Simulation summary

MgNi2TaO6 (space group R3) | GGA-PBEsol | magnetization M 0.30 μB/atom
ZrPd2NiSi4 (space group Pm) | MACE-MPA-0 (machine-learned potential) | volume per atom 14.8 Å^3/atom
GaMoF6 (space group No. 225) | GGA-PBEsol | volume per atom 15.2 Å^3/atom
Sr4Ag6AlGa (space group Fmm2) | r²SCAN | E_form -0.29 eV per atom
NbBaS3 (space group No. 221), (001) biaxial strain, ε = +1.5% | MS-PBEl | computed electronic band gap 0.00 eV
CoMoSi (space group No. 129) | r²SCAN | volume per atom 12.5 Å^3/atom
alpha-NiMoO4 (space group C2/m), +2.4% biaxial strain in the (100) plane | v2-sregTM | max. atomic spin moment ms 1.631 μB; vs observed: unstrained NiMoO4 (C2/m): ordered moment 1.62 μB (for Ni, 1.5 K, neutron powder diffraction)
Al2YLaO6 (space group No. 44) | r²SCAN (remark: doubtful) | harmonic mean of the directional hole effective masses 1.065 m₀
Zn4MgSe2Te3 (space group No. 160), -1% uniaxial deformation along [11-20] | vdW-DF-C09 | computed direct gap Eg,dir 0.716 eV
Zn4Sc3Si4 (space group No. 71) | r²SCAN | volume per atom 16.3 Å^3/atom
Al5PAs3Sb (space group Imm2) | PET-OMAD-S (machine-learned potential) | lowest Γ-point phonon frequency excluding acoustic modes (imaginary reported as negative) 59.37 cm^-1
Bi5Sb3O14 (space group No. 2) | GGA-PBEsol | E_form -1.32 eV per atom
Hf6NiPt (space group Pm-3), on the lattice of Nb6NiPt | LDA | computed electronic band gap 0.00 eV
WFe2Pt (space group I-4m2) | LDA | magnetization M 0.59 μB/atom
SnZnAu2S4 (space group No. 121) | r²SCANh | computed electronic band gap 0.23 eV
CoMn2S2O4 (space group No. 8) | LDA (remark: doubtful) | spin polarization ratio near the Fermi energy 67.77 %
U3As4 (space group No. 220) | r²SCAN | volume per atom 22.7 Å^3/atom
PtRuCa2O6 (space group No. 12) | PET-OMat-S (machine-learned potential) | Hill shear modulus 67.76 GPa | polycrystalline Young's modulus (Hill) 176.8 GPa | Poisson's ratio νH in the Hill approximation 0.304 | longitudinal sound velocity vl (polycrystalline) 5.977 km s⁻¹ | vt (polycrystal) 3.171 km s⁻¹ | θD from the mean sound velocity 465.6 K
C22H14N2O2S (space group No. 15), (100) biaxial strain, ε = +1.6% | rVV10 | volume per atom 10.5 Å^3/atom; vs observed: unstrained C22H14N2O2S (C2/c): volume 10.67 Å³/atom (293 K, diffraction)
PtVGeSi (space group P4mm) | r²SCAN | calculated density 9.934 g/cc | average nearest-neighbor distance ⟨dNN⟩ 2.521 Å | a-axis length 3.331 Å | unit-cell parameter c 5.223 Å | mean distance d_avg of the 6 nearest atoms from the V site 2.554 Å
NiZr3O (space group No. 63) | r²SCAN | longest Ni–neighbour distance in the first coordination sphere 2.660 Å
Pt4Ca5 (space group No. 12) | r²SCAN | shortest Ca nearest-neighbour distance 2.839 Å | longest Ca–neighbour distance in the first coordination sphere 3.265 Å
Pt2LaP (space group No. 65) | MS0 | density of states N(E) averaged over approximately EF ± 0.2 eV 0.594 states/eV per atom
CuTi7 (space group No. 139) | PET-OMat-S (machine-learned potential) | volume per atom 16.5 Å^3/atom
GaCoO3 (space group No. 194) | MACE-MPA-0 (machine-learned potential) (remark: without LO-TO splitting) | top zone-centre optical mode 608 cm^-1
MgNiPtTi (space group No. 216) | r²SCAN | E_form -0.65 eV per atom
Ni2In3 (space group P-3m1), +1.2% uniaxial strain along [0001] | GGA-PBEsol | density of states N(E) averaged over approximately EF ± 0.2 eV 0.329 states/eV per atom | uniaxial stress (tension positive) 2.118 GPa
Y3Ag4Al2 (space group C2/m) | HSE06 (remark: without LO-TO splitting) | top zone-centre optical mode 284 cm^-1
Fe3Sn4 (space group C2/m), at 3 GPa | r²SCAN | volume per atom 18.4 Å^3/atom
AuNb8 (space group No. 139) | r²SCAN | a-axis length 9.739 Å | unit-cell parameter c 3.403 Å | calculated density 9.676 g/cc | average nearest-neighbor distance ⟨dNN⟩ 2.834 Å
lithium niobate-type zinc metagermanate, under 4.5 GPa | LDA | volume per atom 9.3 Å^3/atom
AlCdLiTe3 (space group No. 8) | LDA | average electron effective mass 0.17 m₀